Simulation summary

| Formula | Symmetry | Case | measured | Theory | Remark | Result |
|---|---|---|---|---|---|---|
| orthorhombic EuIrIn<sub>2</sub> | Cmcm, No. 63 | - | - | r²SCAN | - | largest atomic magnetic moment 6.72 Bohr magnetons; μ<sub>0M</sub> 0.88 T; magnitude of the spin polarisation P at the Fermi energy 45 %; energy gain of the FM state over the most stable alternative spin configuration 8 meV per magnetic atom |
| PbMnF6 | Fm-3m | - | - | HSE | - | theoretical minimum direct band gap 3.95 eV |
| monoclinic Ba<sub>2</sub>V<sub>3</sub>O<sub>8</sub>(OH) | P2<sub>1</sub>/m, No. 11 | - | volume = 13.62 Å³/atom (293 K, diffraction) | r2SCAN+U | - | average volume per atom 13.7 A^3/atom |
| monoclinic sulfur hexafluoride | C2/m, No. 12 | - | volume = 12.64 Å³/atom (diffraction) | r2SCAN+rVV10 | - | average volume per atom 11.7 A^3/atom |
| tetragonal Mn<sub>6</sub>ZnGeN<sub>2</sub> | P4/mmm, No. 123 | - | - | r²SCAN | - | calculated density 6.52 g/cc; decomposition energy (negative if stable) 6 meV per atom; crystal binding energy relative to isolated atoms 3.81 eV atom⁻¹; Fermi-level density of states 0.36 per eV per atom |
| HfMoSi | Pnma | (210) surface | - | r²SCAN | - | specific surface energy 2.30 J/m^2 |
| cubic Laves phase Au<sub>2</sub>Bi (211) | - | - | - | r2SCAN+D4 | - | specific surface energy 0.94 J/m^2 |
| tetragonal Li<sub>2</sub>SrCl<sub>4</sub> | I-4, No. 82 | - | - | HSE | - | theoretical minimum direct band gap 6.93 eV; theoretical band gap with SOC 6.73 eV |
| spinel MgRh<sub>2</sub>O<sub>4</sub> | - | - | - | r²SCAN | - | calculated density 6.26 g/cc; decomposition energy (negative if stable) -8 meV per atom; crystal binding energy relative to isolated atoms 4.92 eV atom⁻¹ |
| monoclinic ordered K<sub>0.2</sub>Na<sub>0.8</sub>Cl | C2/m, No. 12 | - | - | r2SCAN+rVV10 | - | E<sub>form</sub> -2.16 eV atom⁻¹ |
| Mg3(BO3)F3 | P63/m | - | volume = 10.41 Å³/atom (diffraction) | r2SCAN+rVV10 | - | average volume per atom 10.3 A^3/atom |
| orthorhombic TaFeP (013) | Pnma, No. 62 | no spin | - | r²SCAN | - | work function φ 4.31 eV |
| cubic Ti<sub>7</sub>TaC<sub>8</sub> | Fm-3m, No. 225 | - | - | r²SCAN | - | E<sub>form</sub> -0.98 eV atom⁻¹ |
| B10F12 | I41/a | (102) surface | - | r2SCAN+rVV10 | - | specific surface energy 0.14 J/m^2 |
| orthorhombic K<sub>2</sub>NaInSb<sub>2</sub> | Cmce, No. 64 | - | - | r2SCAN+rVV10, at 300 K with vibrations | - | phonon-corrected volume V at 300 K from the r2SCAN meta-GGA 34.01 A^3/atom |
| spinel magnesium orthogermanate | - | - | bulk modulus = 179 GPa (spinel, single crystal, 298 K, adiabatic), volume = 10.01 Å³/atom (diffraction) | AFQMC on the volume (with the RPA's size correction and r2SCAN's curve) | - | auxiliary-field QMC bulk modulus B 180.4 GPa; V<sub>AFQMC</sub> 10.04 A^3/atom |
| tetragonal Sc<sub>4</sub>GeTe<sub>2</sub> | I-42d, No. 122 | - | - | r²SCAN | - | calculated density 5.42 g/cc; crystal binding energy relative to isolated atoms 4.53 eV atom⁻¹; Fermi-level density of states 0.852 per eV per atom |
| AgGaMo2O8 | C2/c | - | - | HSE | - | theoretical minimum direct band gap 2.60 eV; theoretical band gap with SOC 2.44 eV |
| InAsS | Pnma | - | - | r2SCAN+rVV10 | - | calculated density 4.98 g/cc; decomposition energy (negative if stable) 58 meV per atom; crystal binding energy relative to isolated atoms 3.38 eV atom⁻¹ |
| AgHg2AlTe4 | I-4 | - | - | r2SCAN+rVV10 | - | B<sub>0</sub> 46 GPa |
| BaThTe4 | C2/m | - | - | r2SCAN+rVV10 | - | magnetic moment 0.00 μ_B/atom |
| tetragonal Mg<sub>2</sub>SnGeP<sub>4</sub> | I-4, No. 82 | light: 520, lifetime: 1, gap: HSE06, bands: semilocal, shift: -0.21 | - | a photovoltaic cell's simulation (drift-diffusion from r2SCAN and HSE06, with an input set by hand) | with an input set by hand | PCE under a 520 nm laser 52.5 %; open-circuit voltage (V<sub>OC</sub>) at a laser wavelength of 520 nm 1.52 V; I<sub>sc</sub> per watt of incident laser power at 520 nm 411 mA/W; J–V curve fill factor at a laser wavelength of 520 nm 84 % |
| orthorhombic MgV<sub>4</sub>O<sub>8</sub> | Imm2, No. 44 | - | - | r2SCAN+U | - | average volume per atom 11.2 A^3/atom |
| tetragonal ScTiAs | P4/nmm, No. 129 | - | - | r²SCAN | - | E<sub>form</sub> -1.12 eV atom⁻¹ |
| monoclinic Sm<sub>2</sub>MnTiO<sub>6</sub> | P2<sub>1</sub>/c, No. 14 | - | - | r2SCAN+U | - | B<sub>0</sub> 173 GPa |
| hexagonal manganese sulfide | P6<sub>3</sub>/mmc, No. 194 | - | - | r²SCAN | - | magnetic moment 0.00 μ_B/atom |
| monoclinic zinc diarsenide | P2<sub>1</sub>/c, No. 14 | - | - | r²SCAN | - | ion-clamped dielectric constant (r²SCAN) 11.38 |
| cubic magnesium peroxide | Pa-3, No. 205 | - | - | r²SCAN | - | magnetic moment 0.00 μ_B/atom |
| orthorhombic NaP<sub>5</sub> (201) | Pnma, No. 62 | - | - | r²SCAN | - | specific surface energy 0.49 J/m^2 |
| orthorhombic YCoGa | Pnma, No. 62 | - | - | r²SCAN | - | largest atomic magnetic moment 1.48 Bohr magnetons; μ<sub>0M</sub> 0.00 T; magnitude of the spin polarisation P at the Fermi energy 0.00 %; energy gain of the FM state over the most stable alternative spin configuration -90 meV per magnetic atom |
| orthorhombic ZnAlON | Pmn2<sub>1</sub>, No. 31 | - | - | r²SCAN | - | E<sub>form</sub> -1.69 eV atom⁻¹ |
| hexagonal TmFe4B | P6/mmm | - | - | GGA-PBEsol | - | ΔE(f → empty bands) in the Hubbard-I limit 3.9 eV |